First-principles data

Experiment gives ThO2 (Fm-3m) a volume of 14.63 Å³/atom (diffraction).
Task: estimate the r2SCAN meta-GGA result for ThO2 (thorium dioxide) (No. 62).
Answer: volume 13.7 Å³ per atom

Q: What does r2SCAN meta-GGA give for GdRh (Pm-3m)?
A: The colour CIELAB (L*) is 71, the colour CIELAB (a*) is 9, the colour CIELAB (b*) is 1 and the colour CIELAB (C*) is 9.

Q: What does r2SCAN+rVV10 give for K3CePu2Se6 (No. 12)?
A: The magnetisation is 0.35 T.

Q: What does r2SCAN+rVV10 give for KCe2CuSe4 (No. 63)?
A: The magnetic moment is 0.00 μB per atom.